Calculated properties

Formula  Symmetry  System  Functional  Remark  Result  lab value
Ta₄Ru₂N₃ (tantalum ruthenium nitride)  C2/m, #12  -0.75% (001) biaxial strain  LAK  -  mean density of states in a window of roughly ±0.2 eV centred on E_F 0.562 states/eV per atom  -
HfZr₂CN₂  I4mm, #107  +0.8% (001) biaxial strain  PW91  -  volume per atom 12.5 Å^3/atom  -
Fe7Co6Ni  P2/m  -1% biaxial strain in the (001) plane  PBE  -  volume per atom 11.4 Å^3/atom  -
TiNbSi₂ (titanium niobium silicide)  R3̄m, #166  -  PET-MAD-S 1.6 (machine-learned potential)  -  G_H 53.26 GPa; isotropic Young's modulus in the Voigt–Reuss–Hill (VRH) scheme 141.0 GPa; elastic constant C11 207.0 GPa; elastic constant C12 73.41 GPa; elastic constant C13 118.2 GPa; elastic constant C33 163.3 GPa  -
RbYCr₂O₆ (rubidium yttrium chromium oxide)  P4/mmm, #123  collinear AFM, moments changing sign from one (001) plane to the next  HSE06  -  largest local magnetic moment (spin contribution) 1.699 μ_B  -
γ-Sn₃N₄  -  -  PBEsol  -  bulk modulus 177 GPa  bulk modulus = 149 GPa (γ, spinel, equation of state)
Cu2SSe  P-6m2  -  PBE+U  -  calculated band gap E_g 0.00 eV  -
Hf₂Ti₂CN₃  R3̄m, #166  uniaxial strain ε = +1.5% along [0001]  SevenNet-l3i5 (machine-learned potential)  -  E_strained − E_unstrained 2.532 meV/atom; axial stress under uniaxial loading (tensile positive) 4.953 GPa  -
HfSnTe₄ (hafnium tin telluride)  Imma, #74  -  r2SCAN  -  mean density of states in a window of roughly ±0.4 eV centred on E_F 0.447 states/eV per atom  -
WN (tungsten nitride)  P6₃/mmc, #194  -3% (0001) biaxial strain  PET-OMat-S (machine-learned potential)  -  volume per atom 9.9 Å^3/atom  unstrained WN (P-6m2): volume = 10.23 Å³/atom (diffraction)
In-Bi compound InBi  Pmmn, #59  -3% (001) biaxial strain  PET-OMAD-S (machine-learned potential)  -  volume per atom 28.1 Å^3/atom  unstrained InBi (P4/nmm): volume = 29.88 Å³/atom (diffraction)
Zr-Cd compound ZrCd₂  Fd3̄m, #227  -  PBEsol  -  softest optical mode frequency at q = 0 (negative if unstable) 26.18 cm-1  -
Rh-Cu-Al compound RhCuAl  Fmmm, #69  -  PBE  -  calculated density 7.589 g cm⁻³; average nearest-neighbor distance 2.517 angstrom; length of lattice vector b 7.288 angstrom; lattice constant c 9.467 angstrom; Rh-site bond length averaged over the 9 nearest neighbours 2.676 angstrom  -
LiHg2Si2  P4/mbm  -  r2SCAN  -  ΔH_f 0.27 eV atom⁻¹  -
CaTi₄S₈ (calcium titanium sulfide)  R3̄m, #166  uniaxial strain ε = -1% along [112̄0]  PBE  -  mean density of states in a window of roughly ±0.4 eV centred on E_F 0.456 states/eV per atom; E_strained − E_unstrained 0.845 meV/atom; axial stress under uniaxial loading (tensile positive) -1.177 GPa  -
ordered Ga₀.₂₅Al₀.₇₅P₀.₅As₀.₅  Pm, #6  uniaxial strain ε = +2.4% along [001]  GW (G0W0@PBE)  -  calculated smallest direct gap 2.001 eV  -
LiSbTe₂  P3̄m1, #164  -  PBEsol  -  softest optical mode frequency at q = 0 (negative if unstable) 73.50 cm-1  -
ScGaAl₂O₆ (scandium gallium aluminum oxide)  R3, #146  -  SevenNet-0 (machine-learned potential)  -  G_H 97.32 GPa; isotropic Young's modulus in the Voigt–Reuss–Hill (VRH) scheme 251.7 GPa; elastic constant C11 363.9 GPa; elastic constant C12 162.7 GPa; elastic constant C13 117.7 GPa; elastic constant C33 314.0 GPa  -
AlN (aluminum nitride)  F4̄3m, #216  +2% (111) biaxial strain  GLLB-SC  -  calculated band gap E_g 5.67 eV  unstrained AlN (zinc blende, F-43m): band gap = 5.34 eV (indirect)
rock-salt TiC  Fm-3m  -  GFN1-xTB (tight binding)  -  volume per atom 9.8 Å^3/atom  volume = 10.13 Å³/atom (diffraction)
ordered GeS₀.₅Se₀.₅  Pmn2₁, #31  -  r2SCAN  -  electron band mass 0.28 m_0  -
Rb₂Cs₂PI  R3̄m, #166  -  LDA  doubtful  G_H 3.61 GPa; isotropic Young's modulus in the Voigt–Reuss–Hill (VRH) scheme 9.70 GPa; elastic constant C11 17.63 GPa; elastic constant C12 10.73 GPa; elastic constant C13 7.79 GPa; elastic constant C33 10.78 GPa  -
zinc-blende CdTe  -  -  PET-OMAD-S (machine-learned potential)  -  volume per atom 34.3 Å^3/atom  volume = 34.01 Å³/atom (diffraction)
Sr₂TiSnO₆ (strontium titanium tin oxide)  Fm3̄m, #225  -2% (001) biaxial strain  rigid-ion Morse (force field)  -  E_strained − E_unstrained 9.662 meV/atom; avg. in-plane stress (+ = tension) -6.315 GPa  -